Ag2Cu2Al3 (R3m, no. 160), neutral Al monovacancy (V_Al) (next to 6 Al and 6 Cu), 28-atom cell
functional: r²SCAN+SOC
average DOS within approximately ±0.4 eV of the Fermi level: 0.291 states/eV per atom

ZrPdAg (P6_3/mmc, no. 194), (10-10) slab, 12.3 Å film
functional: HSE12s
theoretical band gap Eg: 0.00 eV

Ga2Al3N5 (I-4m2), neutral Ga vacancy, 50-atom cell
functional: HSE
average outward displacement of the defect's nearest neighbors: 0.173 angstrom
greatest distance moved by any host atom: 0.200 angstrom

Ta2MnSe4 (P-1, no. 2), Mo substitutional on Mn (Mo_Mn), 1 in 4
functional: HSE
total spin moment per cell: 5.152 μ_B
maximum local spin moment: 4.353 μ_B

V4W5 (I4/mmm, no. 139)
functional: r²SCAN+SOC
enthalpy of formation: -0.07 eV atom⁻¹

ordered Al0.75Ga0.25O (C2, no. 5)
functional: r²SCAN
remark: doubtful
reciprocal of the direction-averaged inverse hole effective mass: 1.157 m0

PtS2 (R-3m, no. 166), sheet, 1 layer
functional: SCAN
theoretical band gap Eg: 2.21 eV
lab value: PtS2 (1T layered, P-3m1): band gap 1.03 eV (few layers, film, 3.8 nm, 77 K, STS)

ordered W0.5Mo0.5 (P4/nmm, no. 129), (100) slab, 8.9 Å film
functional: HSE
remark: doubtful: it includes the strain energy of another functional's geometry
γ_surf: 3.56 J/m2

Sr3PdP4 (Immm), (100) surface, 11.5 Å film
functional: r²SCAN
γ_surf: 1.05 J/m2

cubic CaGeO3 perovskite (Pm-3m, no. 221)
functional: DFT-LDA
average volume per atom: 10.2 Å³/atom
lab value: CaGeO3 (Pnma): volume 10.32 Å³/atom (diffraction)

Ca3WO6 (R-3, no. 148)
functional: HSE
theoretical width of the largest electronic gap close to EF: 4.955 eV
theoretical gap between the highest occupied and lowest unoccupied levels: 4.955 eV
lab value: Ca3WO6 (P21/c): band gap 3.6 eV (powder, diffuse reflectance)

delafossite AgGaO2 (R-3m, no. 166), Sb substitutional on Ga (Sb_Ga), 1 in 7
functional: LAK
remark: doubtful: it includes the strain energy of another functional's geometry
ΔE_sub: 2.96 eV

Ta3VN4 (P-6m2), (11-20) surface, 7.2 Å film
functional: r²SCAN+D3(BJ)
remark: doubtful: it includes the strain energy of another functional's geometry
γ_surf: 3.62 J/m2

SrIr2P2 (P3_2, no. 145), Ni substitutional on Ir (Ni_Ir) (site 2 of 2), 1 in 18
functional: BEEF-vdW
remark: doubtful: it includes the strain energy of another functional's geometry
ΔE_sub: 0.56 eV

CaMg4Au2 (P4_2/mnm, no. 136), (001) slab, 6.7 Å film
functional: r²SCAN+SOC
remark: doubtful
average DOS within approximately ±0.2 eV of the Fermi level: 0.499 states/eV per atom

Au2Cu (Pnma, no. 62), (010) slab, 4.0 Å film
functional: EAM (force field)
γ_surf: 1.54 J/m2